Computed values

formula & symmetry & measured & theory & calculated energy band gap [eV] \\
\hline
BiNbO2Cl4 & Pm & - & HSE06 hybrid DFT & 0.97 \\
La2TeI & No. 166 & - & r2SCAN+rVV10 & 0.00 \\
ZnCN2 & No. 122 & band gap = 4.32 eV (indirect gap) & HSE06 hybrid DFT & 4.94 \\
Ti4C3N & I4/mmm & - & r2SCAN meta-GGA & 0.00 \\
CsCuZrCl6 & R3m & - & HSE06 hybrid DFT & 3.26 \\
PbBrCl & No. 156 & - & HSE06 hybrid DFT & 3.47 \\
Pt4Ge & No. 65 & - & GGA-PBEsol & 0.00 \\
Ta10Rh5H4 & P42/mnm & - & r2SCAN+rVV10 & 0.00 \\
AsOBr & C2 & - & r2SCAN+rVV10 & 2.92 \\
BaTeO3 & No. 40 & BaTeO3 (P21/m): optical gap = 3.8 eV (from a Tauc plot for direct transitions, at an unstated temperature, by diffuse reflectance, on a powder) & G0W0 with spin-orbit coupling & 4.55 \\
NbO2F & No. 9 & NbO2F (ReO3 type, Pm-3m): optical gap = 3.1 eV (diffuse reflectance) & HSE06 hybrid DFT & 3.53 \\
ZnAl2O4 spinel & No. 227 & - & HSE06 hybrid DFT & 5.99 \\